We ran GGA-PBEsol on TiZrGe2 (space group Pmma) and found that its a-axis lattice constant is 7.589 Å, its unit-cell edge length b is 3.821 Å, its cell parameter along the c axis is 4.733 Å, its mass density is 6.881 g/cm^3, its average nearest-neighbour interatomic distance is 2.695 Å and its smallest first-neighbour distance of titanium is 2.694 Å. We ran GGA-PBEsol on Sr3PCl3 (space group Pm-3m) and found that its a-axis lattice constant is 5.951 Å, its mass density is 3.152 g/cm^3 and its average nearest-neighbour interatomic distance is 2.976 Å. We ran GGA-PBE on CoNiGeSi (space group Pmm2) (remark: doubtful) and found that its a-axis lattice constant is 3.140 Å. We ran GGA-PBE on Zn2Pb4SeTe5 (space group Pm) and found that its a-axis lattice constant is 7.774 Å, its unit-cell edge length b is 4.460 Å, its cell parameter along the c axis is 12.33 Å, its mass density is 6.710 g/cm^3, its average nearest-neighbour interatomic distance is 2.848 Å and its conventional unit cell angle β is 104.0 deg. Measurements on SnZnCu2S4 (I-42m) find a = 5.427, c = 10.848 Å (kesterite, powder, X-ray diffraction) and a density of 4.54 g/cm³ (kesterite, powder, measured density, not X-ray, direct density measurement). When stannite-type SnZnCu2S4 is calculated with GGA-PBE, the a-axis lattice constant is 5.467 Å, the cell parameter along the c axis is 10.97 Å, the mass density is 4.450 g/cm^3, the average nearest-neighbour interatomic distance is 2.346 Å, the smallest first-neighbour distance of zinc is 2.375 Å and the maximum first-shell Zn–neighbour separation r_max is 2.375 Å. We ran rev-vdW-DF2 on Ge4SSeTe2 (space group Pm) and found that its a-axis lattice constant is 4.459 Å, its unit-cell edge length b is 4.012 Å, its cell parameter along the c axis is 11.39 Å, its mass density is 5.353 g/cm^3, its average nearest-neighbour interatomic distance is 2.582 Å and its conventional unit cell angle β is 90.66 deg. Experiment gives unstrained SiO2 (phase not stated) a density of 2.65 g/cm³ (crystalline). When SiO2 (space group Pna2_1) (-1.5% strain applied along the [001] axis) is calculated with GGA-PBE, the a-axis lattice constant is 5.148 Å, the unit-cell edge length b is 7.126 Å, the cell parameter along the c axis is 5.020 Å, the mass density is 2.167 g/cm^3, the average nearest-neighbour interatomic distance is 1.625 Å and the smallest first-neighbour distance of oxygen is 1.625 Å. As measured, CuAl (η, C2/m) has a density of 5.31 g/cm³. When CuAl (space group C2/m) is calculated with GGA-PBE, the a-axis lattice constant is 8.808 Å, the unit-cell edge length b is 2.961 Å, the cell parameter along the c axis is 4.336 Å, the mass density is 5.462 g/cm^3, the average nearest-neighbour interatomic distance is 2.570 Å and the conventional unit cell angle β is 103.2 deg. When Co3Lu2Si5 (space group C2/c) is calculated with GGA-PBE, the a-axis lattice constant is 10.63 Å, the unit-cell edge length b is 11.33 Å, the cell parameter along the c axis is 5.428 Å and the conventional unit cell angle β is 118.4 deg. When Mn2CuAgSb2 (space group P-4m2) (+1.5% equibiaxial strain in (001)) is calculated with GGA-PBEsol, the a-axis lattice constant is 4.006 Å, the cell parameter along the c axis is 6.680 Å, the mass density is 8.129 g/cm^3, the average nearest-neighbour interatomic distance is 2.708 Å, the smallest first-neighbour distance of silver is 2.803 Å and the maximum first-shell Ag–neighbour separation r_max is 2.872 Å. We ran GGA-PBEsol on AlGa3N4 (space group Pm) (at 5 GPa) and found that its a-axis lattice constant is 5.099 Å, its unit-cell edge length b is 3.138 Å, its cell parameter along the c axis is 5.432 Å, its mass density is 5.582 g/cm^3, its average nearest-neighbour interatomic distance is 1.903 Å and its smallest first-neighbour distance of aluminum is 1.879 Å. We ran GGA-PBEsol on Nb2Ta2HfN5 (space group I4mm) (+1.5% equibiaxial strain in (001)) and found that its a-axis lattice constant is 3.143 Å, its cell parameter along the c axis is 22.16 Å, its mass density is 12.08 g/cm^3, its average nearest-neighbour interatomic distance is 2.185 Å, its maximum first-shell N–neighbour separation r_max is 2.340 Å and its perpendicular strain ε_⊥ along the (001) normal is -0.732 %. We ran GGA-PBEsol on MoGeSi (space group P4/mmm) (-0.75% equibiaxial strain in (001)) and found that its a-axis lattice constant is 3.218 Å, its cell parameter along the c axis is 8.026 Å, its mass density is 7.859 g/cm^3, its average nearest-neighbour interatomic distance is 2.610 Å, its smallest first-neighbour distance of silicon is 2.562 Å and its maximum first-shell Si–neighbour separation r_max is 2.732 Å. We ran GGA-PBEsol on AlMg10As (space group Amm2) (-1.2% strain applied along the [010] axis) and found that its a-axis lattice constant is 10.20 Å, its unit-cell edge length b is 3.147 Å, its cell parameter along the c axis is 15.74 Å, its mass density is 2.267 g/cm^3, its average nearest-neighbour interatomic distance is 2.991 Å and its smallest first-neighbour distance of magnesium is 2.899 Å. We ran GGA-PBEsol on InGa4Sb5 (space group R3m) and found that its a-axis lattice constant is 4.383 Å, its cell parameter along the c axis is 53.71 Å, its mass density is 5.589 g/cm^3 and its average nearest-neighbour interatomic distance is 2.662 Å. As measured, Se (P3221) has a = 4.364, c = 4.959 Å (trigonal A8, 298 K) and a density of 4.8 g/cm³ (hexagonal-rhombohedral, gray). We ran PBE+D3(BJ) on trigonal Se and found that its a-axis lattice constant is 4.060 Å, its cell parameter along the c axis is 5.136 Å, its mass density is 5.366 g/cm^3, its average nearest-neighbour interatomic distance is 2.444 Å and its minimum pair distance r_min around Se sites is 2.444 Å. When Y3Si6N11 (space group P4bm) (at 1.5 GPa) is calculated with GGA-PBE, the a-axis lattice constant is 9.926 Å, the cell parameter along the c axis is 4.870 Å, the mass density is 4.079 g/cm^3, the average nearest-neighbour interatomic distance is 1.818 Å, the smallest first-neighbour distance of nitrogen is 1.681 Å and the maximum first-shell N–neighbour separation r_max is 1.760 Å. We ran GGA-PBEsol on ZnCdS2 (space group P3m1) and found that its a-axis lattice constant is 3.932 Å, its cell parameter along the c axis is 6.518 Å, its mass density is 4.602 g/cm^3, its average nearest-neighbour interatomic distance is 2.371 Å, its smallest first-neighbour distance of zinc is 2.315 Å and its maximum first-shell Zn–neighbour separation r_max is 2.376 Å. When In5GaTe2Se4 (space group P3m1) (+1.5% uniaxial strain along [11-20]) is calculated with PBE+D3(BJ), the a-axis lattice constant is 4.097 Å, the cell parameter along the c axis is 24.91 Å, the mass density is 5.521 g/cm^3, the average nearest-neighbour interatomic distance is 2.696 Å, the smallest first-neighbour distance of tellurium is 2.815 Å and the maximum first-shell Te–neighbour separation r_max is 2.820 Å. When TiZrHf2O8 (space group P-42m) (-3% equibiaxial strain in (001)) is calculated with GGA-PBE, the a-axis lattice constant is 4.926 Å, the cell parameter along the c axis is 5.236 Å, the mass density is 8.156 g/cm^3, the average nearest-neighbour interatomic distance is 1.976 Å, the smallest first-neighbour distance of oxygen is 1.860 Å and the maximum first-shell O–neighbour separation r_max is 2.191 Å. When ZnCdSSe (space group P3m1) (at 1 GPa) is calculated with GGA-PBE, the a-axis lattice constant is 4.080 Å, the cell parameter along the c axis is 13.53 Å, the mass density is 4.920 g/cm^3, the average nearest-neighbour interatomic distance is 2.461 Å, the smallest first-neighbour distance of zinc is 2.344 Å and the maximum first-shell Zn–neighbour separation r_max is 2.491 Å. In the lab, Ge2Bi2Te5 (trigonal, P-3m1) shows a density of 7.244 g/cm³ (calculated from lattice parameters). We ran rev-vdW-DF2 on Ge2Bi2Te5 (space group R3m) and found that its a-axis lattice constant is 4.288 Å, its cell parameter along the c axis is 53.96 Å, its mass density is 6.966 g/cm^3, its average nearest-neighbour interatomic distance is 2.989 Å, its smallest first-neighbour distance of tellurium is 2.847 Å and its maximum first-shell Te–neighbour separation r_max is 3.289 Å. We ran GGA-PBE on In9Co2Sm3 (space group C2/m) and found that its a-axis lattice constant is 16.95 Å, its unit-cell edge length b is 4.639 Å, its cell parameter along the c axis is 10.71 Å and its conventional unit cell angle β is 129.1 deg. We ran GGA-PBE on ScInN2 (space group P3m1) and found that its a-axis lattice constant is 3.565 Å, its cell parameter along the c axis is 5.558 Å, its mass density is 5.097 g/cm^3, its average nearest-neighbour interatomic distance is 2.132 Å, its smallest first-neighbour distance of scandium is 2.111 Å and its maximum first-shell Sc–neighbour separation r_max is 2.128 Å. We ran r²SCAN on Ta3Mo5 (space group Pmmm) (+1.5% biaxial strain in the (010) plane) and found that its a-axis lattice constant is 3.256 Å, its unit-cell edge length b is 4.433 Å, its cell parameter along the c axis is 9.267 Å, its mass density is 12.69 g/cm^3, its average nearest-neighbour interatomic distance is 2.751 Å and its smallest first-neighbour distance of tantalum is 2.750 Å. We ran GGA-PBEsol on Zn5S2Se2Te (space group I-4m2) (+2% strain applied along the [001] axis) and found that its a-axis lattice constant is 3.955 Å, its cell parameter along the c axis is 28.42 Å, its mass density is 5.054 g/cm^3, its average nearest-neighbour interatomic distance is 2.415 Å, its smallest first-neighbour distance of selenium is 2.444 Å and its maximum first-shell Se–neighbour separation r_max is 2.446 Å. Experimentally, K2Te3 (Pnma) has a = 15.938, b = 10.097, c = 4.686 Å (diffraction, on the paper's own axes). We ran GGA-PBEsol on K2Te3 (space group Pnma) (+2.25% equibiaxial strain in (001)) and found that its a-axis lattice constant is 16.41 Å, its unit-cell edge length b is 10.38 Å, its cell parameter along the c axis is 4.348 Å, its mass density is 4.136 g/cm^3, its average nearest-neighbour interatomic distance is 3.133 Å and its smallest first-neighbour distance of potassium is 3.527 Å. When Al2AsSb (space group P3m1) is calculated with DFT-LDA, the a-axis lattice constant is 4.151 Å, the cell parameter along the c axis is 13.69 Å, the mass density is 4.074 g/cm^3 and the average nearest-neighbour interatomic distance is 2.516 Å. We ran GGA-PBEsol on SnSi2Ge3 (space group P3m1) and found that its a-axis lattice constant is 4.054 Å, its cell parameter along the c axis is 9.983 Å, its mass density is 4.590 g/cm^3, its average nearest-neighbour interatomic distance is 2.452 Å, its smallest first-neighbour distance of germanium is 2.391 Å and its maximum first-shell Ge–neighbour separation r_max is 2.556 Å. We ran GGA-PBE on Ti4C3N (space group R-3m) (-0.75% equibiaxial strain in (0001)) and found that its a-axis lattice constant is 3.027 Å, its cell parameter along the c axis is 29.96 Å, its mass density is 5.059 g/cm^3, its average nearest-neighbour interatomic distance is 2.131 Å, its smallest first-neighbour distance of titanium is 2.116 Å and its maximum first-shell Ti–neighbour separation r_max is 2.174 Å. When SnSiO4 (space group Cmmm) (-1.6% equibiaxial strain in (100)) is calculated with GGA-PBE, the a-axis lattice constant is 6.375 Å, the unit-cell edge length b is 6.403 Å, the cell parameter along the c axis is 2.933 Å, the mass density is 5.848 g/cm^3, the average nearest-neighbour interatomic distance is 1.847 Å and the smallest first-neighbour distance of tin is 2.031 Å. We ran GGA-PBEsol on Co3Ir (space group Cmmm) and found that its a-axis lattice constant is 5.064 Å, its unit-cell edge length b is 7.076 Å, its cell parameter along the c axis is 2.562 Å, its mass density is 13.35 g/cm^3, its average nearest-neighbour interatomic distance is 2.525 Å and its smallest first-neighbour distance of iridium is 2.525 Å.